Calculated properties

Within vdW-DF-cx, the (10-10) surface of Mg3La3Ir2Au in P-62m (19.6 Å film) (remark: doubtful: it includes the strain energy of another functional's geometry) is found to have an E_surf of 1.3 J/m2.
Al2 Pd1 in Fm-3m, cubic was studied in r²SCAN+SOC (remark: doubtful), where its density of states N(E) averaged over approximately E_F ± 0.4 eV equals 0.330 states/eV per atom.
Ni1 Pt1 W1 in I4mm, tetragonal was studied in r2SCAN meta-GGA, where its cell parameter a equals 2.723 Å, its unit-cell edge length c equals 11.17 Å, its density equals 17.54 g cm⁻³, its mean NN distance equals 2.617 Å and its minimum interatomic distance equals 2.586 Å.
Within MACE-MPA-0 (machine-learned potential), Ga1 In3 V1 in R-3m, rhombohedral is found to have an E_f of 0.1 eV atom⁻¹.
Within r2SCAN meta-GGA, Br substituting for Se (next to 2 Cd and 2 Zn) in Cd3Zn5S5Se3 in Cm (1 in 6) is found to have a cell parameter a of 27.58 Å, a unit-cell parameter b of 3.980 Å, a unit-cell edge length c of 7.010 Å, an average nearest-neighbor distance at the 4-coordinate dopant site of 2.773 Å and a volume change per atom of 2.174 %.
Within r2SCAN meta-GGA, Co2 Fe6 N1 (101) in I4/mmm, tetragonal (16.5 Å slab) is found to have an E_vac − E_F of 4.7 eV.
Within OFR2, Se substituting for Te in Hf3S5Te in P3m1 (1 in 4) (remark: doubtful) is found to have a density of states N(E) averaged over approximately E_F ± 0.4 eV of 0.166 states/eV per atom.
Within r²SCAN+SOC, Au_Pd (site 2 of 2) in Ca1 In6 Pd6 in Immm, orthorhombic (16.7% Au doping) is found to have a density of states N(E) averaged over approximately E_F ± 0.4 eV of 0.467 states/eV per atom.
Au5 Ca1 Ga2 in Immm, orthorhombic was studied in r2SCAN meta-GGA (remark: doubtful), where its unit-cell edge length c equals 10.72 Å.
Within HSE06 hybrid DFT, Al6 Au2 Pd1 (100) in Immm, orthorhombic (6.3 Å slab) (remark: doubtful: it includes the strain energy of another functional's geometry) is found to have an E_surf of 1.3 J/m2.
Within r²SCAN+D3(BJ), P_O in Hg1 O1 in P3_221, trigonal (sublattice concentration 1/12) is found to have a calculated largest E_g near the Fermi energy of 0.545 eV and a calculated electronic gap between occupied and empty levels of 0.545 eV. Experimentally, undoped Hg1 O1 (Pnma) has a band gap of 2.2 eV (at an unstated temperature).
Ta1 Ti5 (10-10) in P-62m, hexagonal (8.7 Å slab) was studied in HSE06 hybrid DFT (remark: doubtful: the cells may differ in a second way, such as a distortion that only some of them made, so their differences needn't come from the stated change), where its density of states N(E) averaged over approximately E_F ± 0.2 eV equals 1.016 states/eV per atom.
Ga_Ge^0 in Fe1 Ga3 Ge2 La3 in P31m, trigonal (supercell size: 27 atoms, reference: pure elements) was studied in r²SCAN+rVV10 (remark: doubtful: it includes the strain energy of another functional's geometry), where its formation energy equals 0.6 eV.
In_Ga^0 (site 2 of 2) in Ga2 In1 P3 in C2, monoclinic (simulation box of 36 atoms) was studied in r2SCAN meta-GGA, where its calculated largest E_g near the Fermi energy equals 1.769 eV and its calculated electronic gap between occupied and empty levels equals 1.769 eV.
H_O (site 3 of 4) in Mo1 O5 Pb2 in C2/m, monoclinic (sublattice concentration 1/20) was studied in DFT-LDA (remark: doubtful: differences from other cells or methods may come from unequal k-meshes, smearings or other settings), where its maximum spin magnetic moment on a single atom equals 0.745 μ_B.
Pd substituting for Si in hexagonal WSi2 in P6222 (1 in 18) was studied in DFT-LDA (remark: doubtful: it includes the strain energy of another functional's geometry), where its substitution energy equals 0.3 eV.